Computed values

Experimentally, Li2S (Fm-3m) has a volume of 15.62 Å³/atom (diffraction). Calculations on antifluorite Li2S in Fm-3m with PBEsol yield a volume of 15.1 Å³/atom.
With r²SCAN, we obtain for a sheet of Ge2SbScSe5 (remark: doubtful) an electron affinity of 4.02 eV.
With PBEsol, we obtain for hexagonal AuInSn2 in P-6m2 a formation energy of -0.07 eV/atom.
Measurements on Y (P63/mmc) find a volume of 33.18 Å³/atom (diffraction). Calculations on hcp Y in P63/mmc with PET-OMAD-S (machine-learned potential) yield a volume of 31.3 Å³/atom.
Calculations on tetragonal GeCO4 in P4/nbm with PBEsol (remark: doubtful: it includes the strain energy of another functional's geometry) yield a formation energy of -0.82 eV/atom.
With PBE, we obtain for C14 TaCo2 a density of states within about 0.4 eV of the Fermi level of 1.465 states/eV per atom.
Calculations on monoclinic WHf3O8 in P2/m with LDA yield a volume of 11.8 Å³/atom.
Calculations on fcc Ti (+1.6% strain applied along the [110] axis) with r²SCAN yield a density of states within about 0.2 eV of the Fermi level of 1.527 states/eV per atom and a mean Fermi velocity of 3.629 10⁵ m/s.
With SCAN, we obtain for Sn2GeSi in Pmm2 a calculated band gap of 0.00 eV.
Experimentally, unstrained AlN (P63mc) has a volume of 10.43 Å³/atom (diffraction). Calculations on zinc-blende AlN (+0.75% strain applied along the [111] axis) with PBE+D4 yield a volume of 10.5 Å³/atom.
With r²SCAN, we obtain for a sheet of Cd3Pb2SiCl18 a formation energy of -1.07 eV/atom.
With PBEsol, we obtain for HfWCN in P3m1 (on the lattice of HfNbCN) a mean distance to the nearest neighbour of 2.210 Å and a mean distance from the W site to its 6 nearest neighbours of 2.193 Å.